Computed values

Calculations on the point defect P_Se (next to 2 Mo and 1 W) in a sheet of MoWSe4 (1 in 24) with WC (remark: doubtful) yield a work function of 5.44 eV.
Calculations on GeC3 [P-4m2] with DFT (LDA) yield a volume of 8.5 Å³ per atom.
Calculations on the point defect S_N (next to 4 In, 1 Sc and 1 Y) in tetragonal InScY2N4 [P4mm] (1 in 16) with DFT-PBEsol yield a lattice constant a of 3.383 Å, a lattice constant c of 9.473 Å, a mean distance from the doped site to its 6 nearest neighbours of 2.533 Å and a change in volume per atom of 2.763 %.
Calculations on the (001) surface of low cristobalite (silicon(IV) oxide) (8.8 Å film) with DFT (LDA) yield an electron affinity of 3.97 eV. Measurements on SiO2 (amorphous) find an electron affinity of 0.9 eV (300 K, approximate).
With rev-vdW-DF2, we obtain for cubic potassium hydride (KH) [Fm-3m] (remark: doubtful: it includes the strain energy of another functional's geometry) a formation energy of -0.27 eV per atom. Measurements on it find a formation enthalpy of -57.7 kJ/mol (powder, tabulated standard enthalpy of formation).
Calculations on orthorhombic Al3PAs2 [Imm2] with DFT-r2SCAN yield a calculated widest gap near the Fermi level of 1.789 eV and a calculated gap between filled and empty levels of 1.789 eV.
Calculations on rhombohedral PbBeAsP [R3m] with DFT-r2SCAN yield a density of states within about 0.4 eV of the Fermi level of 0.084 states/eV per atom.
Calculations on monoclinic Hf2GeSiO8 [C2/m] with MACE-MPA-0 (machine-learned potential) yield a formation energy of -2.89 eV per atom.
With TPSS, we obtain for fluorite-type Ga2Pt [Fm-3m] (remark: doubtful) a density of states within about 0.4 eV of the Fermi level of 0.436 states/eV per atom.
With PET-MAD-S 1.6+D3(BJ) (machine-learned potential), we obtain for monoclinic PtHf4S8Se2 [Cm] a formation energy of -1.52 eV per atom.
Calculations on a 2D sheet of β-divanadium pentoxide (2 layers) with optB88-vdW yield a mean electron effective mass of 0.69 electron masses.
Calculations on tetragonal Ag3Ni(110) surface [P4/mmm] (4.0 Å film) with EAM (force field) yield a surface energy of 1.09 J/m².